Simulation summary

ZrIn$_{2}$Ga (I4/mmm), under an applied pressure of 1 GPa
functional: HSE06 hybrid DFT
lowest optical phonon at the zone centre (negative if imaginary): 90.59 cm⁻¹

ZrNiAl (P63/mmc)
functional: WC
density of states within about 0.2 eV of the Fermi level: 0.539 states/eV per atom

Mg2Sc2MoWO8 (C2/m), +0.75% uniaxial strain along [010]
functional: PET-OMat-S (machine-learned potential)
remark: not the ground state; doubtful: it relaxed to a cell whose proportions differ from the given one's by over 8%; without LO-TO splitting
highest zone-center phonon: 584 cm⁻¹

Ba$_{3}$SiSe$_{5}$ (I4/mcm)
functional: DFT-LDA
remark: doubtful: it includes the strain energy of another functional's geometry
formation energy: -1.57 eV per atom

Sn$_{3}$Pb$_{3}$S$_{2}$Se$_{4}$ (C2), (010)-plane biaxial strain: +1%
functional: HSE06 hybrid DFT
calculated band gap: 0.37 eV

Rb2BaPtO4 (I-4m2)
functional: MACE-MPA-0 (machine-learned potential)
elastic constant C11: 71.39 GPa
elastic constant C12: 73.96 GPa
elastic constant C13: 15.11 GPa
elastic constant C33: 65.51 GPa
elastic constant C44: 6.98 GPa

Cs$_{2}$Na$_{2}$Mg$_{4}$As$_{3}$P (I4mm)
functional: DFT (PBEsol)
remark: doubtful
static dielectric constant: 14.2

Ru$_{2}$CuNi (Pmm2)
functional: MS1
remark: doubtful: it includes the strain energy of another functional's geometry
formation energy: 0.16 eV per atom

potassium tantalate (Pm$\bar{3}$m), +0.5% [110] uniaxial strain
functional: HSE06 hybrid DFT
calculated smallest direct gap: 4.120 eV
measured: unstrained KTaO3 (Pm-3m): smallest direct gap = 4.35 eV (single crystal, spectroscopic ellipsometry)

Na$_{2}$ZnSiS$_{2}$Se$_{2}$ (Fmm2), (010)-plane biaxial strain: +2.4%
functional: r2SCAN meta-GGA
lattice constant a: 7.720 Å
lattice constant b: 7.675 Å
lattice constant c: 13.57 Å
density: 2.987 g/cm³
mean distance to the nearest neighbour: 2.380 Å
shortest distance from Si to its first shell of neighbours: 2.158 Å

Au$_{2}$Cu$_{2}$SnSb (I4mm), (001)-plane biaxial strain: -2%
functional: r2SCAN meta-GGA
density of states within about 0.2 eV of the Fermi level: 0.310 states/eV per atom
energy relative to the unstrained cell: 3.001 meV/atom
mean in-plane stress, positive in tension: -1.461 GPa

Ba$_{2}$NF (R$\bar{3}$m), under an applied pressure of 4 GPa
functional: r2SCAN meta-GGA
remark: doubtful
mean electronic relative permittivity: 4.984
long-wavelength refractive index (mean over directions): 2.232

Al$_{2}$B (P6$_{3}$/mmc)
functional: HSE06+D3(BJ)
remark: doubtful
density of states within about 0.2 eV of the Fermi level: 0.322 states/eV per atom

MgHfIrAl (F-43m)
functional: rSCAN
hole mass (harmonic mean over directions): 0.618 m_e

NbNi$_{3}$Al$_{4}$ (Pm)
functional: MACE-MPA-0 (machine-learned potential)
lowest optical phonon at the zone centre (negative if imaginary): 86.16 cm⁻¹

wurtzite cadmium sulfide, +2% [0001] uniaxial strain
functional: r2SCAN meta-GGA
mean transverse strain: -0.647 %